Within SevenNet-l3i5 (machine-learned potential), MnSn2 (space group I4/mcm, No. 140) is found to have an average volume per atom of 19.8 Å^3/atom. In experiments on it, the volume is 19.94 Å³/atom (157 K, diffraction). MnAlSbS (space group R3m, No. 160) was studied in DFT (PBEsol) (remark: not the ground state), where its average volume per atom equals 24.7 Å^3/atom. LiZnSeH (space group R-3m) was studied in PBEsol+D3(BJ), where its average volume per atom equals 14.7 Å^3/atom. Pb2STe (space group P2/m, No. 10) was studied in PET-OMat-S (machine-learned potential), where its average volume per atom equals 31.5 Å^3/atom. Nb8Ru (space group I4/mmm) (+1% uniaxial strain along [100]) was studied in GFN1-xTB (tight binding), where its average volume per atom equals 18.4 Å^3/atom. Au3TaSe4 (space group P-42m) was studied in r2SCAN meta-GGA, where its average volume per atom equals 24.7 Å^3/atom. Within DFT (PBEsol), Ni2Ag2In5Bi (space group P3m1, No. 156) (at a pressure of 2 GPa) is found to have an average volume per atom of 20.1 Å^3/atom. Within rev-vdW-DF2, ZrMo3S6Te2 (space group P3m1) is found to have an average volume per atom of 20.6 Å^3/atom. Within r2SCAN meta-GGA, Sr3TiFe2O9 (space group P4/mmm, No. 123) (-0.8% strain applied along the [110] axis) is found to have an average volume per atom of 11.5 Å^3/atom. Within DFT (PBEsol), KAg3ZrSe2S2 (space group Cmm2, No. 35) (+3% (001) biaxial strain) is found to have an average volume per atom of 27.5 Å^3/atom. Within PET-OMat-S (machine-learned potential), C49-TiSi2 is found to have an average volume per atom of 14.4 Å^3/atom. When TiSi2 (Fddd) is measured, the volume is 14.14 Å³/atom (diffraction). Within SevenNet-0+D3(BJ) (machine-learned potential), CuAgSbO3 (space group Pc, No. 7) is found to have an average volume per atom of 12.9 Å^3/atom.